Simulation summary

Formula & Space group & Case & Method & Result & experiment \\
\hline
monoclinic Tl$_4$Ti$_3$F$_{13}$ & C2, No. 5 & - & r2SCAN+U & magnetic moment 0.15 μB per atom & - \\
hexagonal Er$_3$NiPd$_2$Sn$_3$ & P$\bar{6}$2m, No. 189 & - & PBE & density 9.96 g/cm³; energy above competing phases -23 meV/atom; states at Fermi level 0.37 per eV per atom & - \\
beta-AgI & P63mc & - & r2SCAN+rVV10 & volume 34.6 Å³ per atom & volume 34.03 Å³/atom (diffraction) \\
triclinic Li$_2$(H$_2$PO$_4$)$_2$·H$_2$O & P1, No. 1 & - & r2SCAN+D4 & volume 9.7 Å³ per atom & - \\
clinopyroxene CaCoSi$_2$O$_6$ & - & - & PBE+U & formation energy -2.84 eV per atom & - \\
tetragonal KRa$_2$NpO$_6$ & I4/m, No. 87 & - & r2SCAN & density 7.51 g/cm³; energy above competing phases -31 meV/atom; cohesive energy 5.34 eV/atom & - \\
hexagonal Hf$_7$Ti$_2$P & P$\bar{6}$m2, No. 187 & - & r2SCAN & volume 20.6 Å³ per atom & - \\
monoclinic Sc$_2$Br$_3$ & C2/m, No. 12 & - & r2SCAN+rVV10 & magnetic moment 0.00 μB per atom & - \\
KLi2As & Pmmn & - & PBE & formation energy -0.60 eV per atom & - \\
monoclinic Hg$_2$ReF$_6$ & C2/m, No. 12 & - & r2SCAN & density 7.73 g/cm³; cohesive energy 3.40 eV/atom & - \\
Th2AgAuIn2 & P63mc & temperature: 1200 & PET-MAD, by classical dynamics at 300 K & linear thermal expansion at 300 K in dynamics under a universal potential 9.0 10⁻⁶/K & - \\
tetragonal LaSnI & P4/nmm, No. 129 & - & r2SCAN+rVV10 & formation energy -1.26 eV per atom & - \\